Calculated properties

crystal, symmetry, experiment, functional, remark, result
WTl2O6, "P2/c, No. 13", -, r²SCAN+U, -, calculated minimum vertical gap between the valence and conduction bands 1.47 eV
Li2Cs2SeS, "P21/m, No. 11", -, hybrid DFT (HSE06), -, calculated minimum vertical gap between the valence and conduction bands 3.42 eV; calculated band gap with SOC 3.28 eV; ρ 3.39 g/cm3; E_hull (compound itself excluded from the hull) 31 meV per atom
BeSO4, "R32, No. 155", -, hybrid DFT (HSE06), -, calculated minimum vertical gap between the valence and conduction bands 8.39 eV
TiPt2S6, "P-3m1, No. 164", -, hybrid DFT (HSE06), -, calculated minimum vertical gap between the valence and conduction bands 0.96 eV; calculated band gap with SOC 0.76 eV
Sn2O3, "R-3, No. 148", -, hybrid DFT (HSE06), -, calculated minimum vertical gap between the valence and conduction bands 3.51 eV
Sc2Se3, "Fddd, No. 70", "band gap 2.13 eV, density 4.55 g/cm³ (Sc2S3 type, orthorhombic, 298 K)", r²SCANh, -, calculated minimum vertical gap between the valence and conduction bands 1.54 eV; calculated band gap with SOC 1.37 eV; ρ 4.48 g/cm3
Mo4Bi3As3Te8, "P3, No. 143", -, hybrid DFT (HSE06), -, calculated minimum vertical gap between the valence and conduction bands 1.18 eV; calculated band gap with SOC 0.58 eV
CaSiTeO6, "P-6c2, No. 188", -, hybrid DFT (HSE06), -, calculated minimum vertical gap between the valence and conduction bands 5.64 eV
ZnMg4Se5, "R3m, No. 160", -, hybrid DFT (HSE06), -, calculated minimum vertical gap between the valence and conduction bands 3.05 eV
Ir3Ba4O12, "R-3m, No. 166", -, hybrid DFT (HSE06), -, calculated minimum vertical gap between the valence and conduction bands 1.27 eV
La3AsS3, P213, -, hybrid DFT (HSE06), -, calculated minimum vertical gap between the valence and conduction bands 1.72 eV
ZnMg4O5, "C2/m, No. 12", -, hybrid DFT (HSE06), -, calculated minimum vertical gap between the valence and conduction bands 5.54 eV
orthorhombic perovskite VCaO3, -, -, r²SCAN+U, -, calculated minimum vertical gap between the valence and conduction bands 0.50 eV
AlGa2InO6, "Pna21, No. 33", -, r²SCAN+rVV10, -, calculated minimum vertical gap between the valence and conduction bands 3.16 eV
Rb2HfO4, "C2/c, No. 15", -, hybrid DFT (HSE06), -, calculated minimum vertical gap between the valence and conduction bands 5.46 eV
RuTe2, Pa-3, "band gap 0.39 eV (single crystal, optical absorption)", hybrid DFT (HSE06), -, calculated minimum vertical gap between the valence and conduction bands 0.99 eV; calculated band gap with SOC 0.68 eV
TiAl2O5, "C2/c, No. 15", -, hybrid DFT (HSE06), -, calculated minimum vertical gap between the valence and conduction bands 4.40 eV
defect chalcopyrite Al2HgS4, -, -, hybrid DFT (HSE06), -, calculated minimum vertical gap between the valence and conduction bands 3.27 eV
HfBa4O6, "R-3c, No. 167", -, r²SCAN0, -, calculated minimum vertical gap between the valence and conduction bands 5.45 eV; ρ 6.87 g/cm3; E_hull (compound itself excluded from the hull) 61 meV per atom
SmBS3, "Pna21, No. 33", -, hybrid DFT (HSE06), 4f levels left out, calculated minimum vertical gap between the valence and conduction bands 3.39 eV
Be3AsN, "Pm-3m, No. 221", -, hybrid DFT (HSE06), -, calculated minimum vertical gap between the valence and conduction bands 1.89 eV; calculated band gap with SOC 1.39 eV
Na3Ga3Sb4O12, I-43d, -, hybrid DFT (HSE06), -, calculated minimum vertical gap between the valence and conduction bands 4.73 eV
Mg11As4Se5, "I-4m2, No. 119", -, r²SCANh, -, calculated minimum vertical gap between the valence and conduction bands 2.41 eV; calculated band gap with SOC 2.36 eV; ρ 3.20 g/cm3; E_hull (compound itself excluded from the hull) 34 meV per atom
HgCuSBr, "P21/m, No. 11", "HgCuSBr (orthorhombic): density 6.58 g/cm³ (295 K, calculated from X-ray cell)", hybrid DFT (HSE06), -, calculated minimum vertical gap between the valence and conduction bands 2.13 eV; ρ 5.92 g/cm3; E_hull (compound itself excluded from the hull) 28 meV per atom